First-principles data

orthorhombic HgSO4 (mercuric sulfate) in Pmn21, orthorhombic | MS2 | computed direct band gap 2.12 eV
rhombohedral antimony triiodide in R-3, rhombohedral | HSE06, corrected for spin-orbit coupling | computed direct band gap 2.79 eV; vs observed: band gap = 2.3 eV
cobalt triphosphide skutterudite | r²SCAN0 | computed direct band gap 1.28 eV
TlTiO(PO4) in Pna21 | HSE06+D3 (remark: D3 may have made this false) | computed direct band gap 4.07 eV
defect chalcopyrite cadmium thiogallate, geometry optimized with r2SCAN | CAM-B3LYP | computed direct band gap 5.97 eV; vs observed: smallest direct gap = 3.44 eV (direct, optical absorption)
monoclinic Bi4O3(BO3)2 in P21/c, monoclinic | HSE06+D3 | computed direct band gap 4.05 eV; vs observed: band gap = 3.02 eV
orthorhombic SrMgSnSe4 in Fdd2, orthorhombic | DFT-PBEsol | computed direct band gap 1.79 eV
orthorhombic tin monoselenide in Pnma, orthorhombic | r²SCAN0 | computed direct band gap 2.45 eV; vs observed: smallest direct gap = 1.05 eV (orthorhombic layered Pmcn, 300 K, polarised white-light reflection/transmission)
Mg3Al2Si3O12 garnet, geometry optimized with r2SCAN | HSE06 with spin-orbit coupling | computed direct band gap 7.10 eV; vs observed: band gap = 8.7 eV (pyrope, 300 K, normal-incidence specular reflectance)
hemimorphite (Zn4Si2O7(OH)2·H2O) | HSEsol | computed direct band gap 5.42 eV
LiBa4Ga5Se12 in P-421c | HSE06+D3 | computed direct band gap 3.04 eV
Li2In2SiS6 in Cc | B3LYP | computed direct band gap 3.48 eV; vs observed: band gap = 3.61 eV